Calculated properties

At the DFT-LDA level, TiSe [P63/mmc] shows a shear modulus of 86 GPa and a Young's modulus of 214 GPa.
At the r2SCAN meta-GGA level, the BaRh5P2 (100) surface [Immm] shows a work function of 3.77 eV.
At the r2SCAN meta-GGA level, LuCu4Al8 [I4/mmm] shows a root-mean-square Fermi velocity of 6.67 10⁵ m/s, a plasma frequency along a of 4.43 eV, a plasma frequency along b of 4.43 eV and a plasma frequency along c of 4.61 eV.
At the r²SCAN+rVV10 level, PbCuAsO4 [P-1] shows a shear modulus of 21 GPa and a Young's modulus of 54 GPa.
According to r2SCAN meta-GGA, a V_Ni⁰ center in ZrNiIr [P63/mmc] (Ni-rich chemical potentials) has a defect formation energy of -0.08 eV.
At the DFT (PBEsol) level, the cubic Laves phase HfNi2 (210) surface (ISPIN = 1) shows a work function of 4.10 eV.
At the r2SCAN meta-GGA level, the Nb5Mo (001) surface [C2/m] shows a surface energy of 2.62 J/m².
At the RPBE level, ZrPdSb [Pnma] (compare: mixture) shows a volume in RPBE of 20.40 Å³ per atom and a formation energy in RPBE of -0.715 eV per atom. As measured, ZrPdSb (Pnma) has a volume of 19.17 Å³/atom (diffraction).
At the r2SCAN meta-GGA level, La3BeAlS7 [P63] shows a net moment of 0.00 μB per atom.
At the r2SCAN meta-GGA level, Sc4TiCo5 [P4/mmm] shows a density of 5.78 g/cm³, an energy above competing phases of 6 meV/atom, a cohesive energy of 4.75 eV/atom and a states at Fermi level of 0.35 per eV per atom.
At the G0W0 with spin-orbit coupling level, CsGeTaS5 [P-1] shows a theoretical band gap of 2.26 eV. Experimentally, CsGeTaS5 (triclinic) has a band gap of 1.99 eV.
At the r2SCAN meta-GGA level, CuHg2BS4 [I-4] shows an electronic permittivity by r2SCAN of 10.07.
At the HSE06 hybrid DFT level, BaMnB2O5 [P21/c] shows a theoretical band gap of 4.23 eV.
At the r2SCAN meta-GGA level, ordered Hf0.5Ti0.5O2 [P21212] shows a volume of 11.2 Å³ per atom.
At the r2SCAN meta-GGA level, the SrAu2Bi4 (110) surface [P42/mnm] shows an adsorption energy of OH by r2SCAN of 0.04 eV, an adsorption energy of OOH by r2SCAN of 2.93 eV and an adsorption energy of OH less that of OOH by r2SCAN of -2.892 eV.
According to r2SCAN meta-GGA, ordered MnCoGe0.25Si0.75 [Pm] has a density of 6.92 g/cm³, an energy above competing phases of 19 meV/atom, a cohesive energy of 4.54 eV/atom and a states at Fermi level of 0.17 per eV per atom.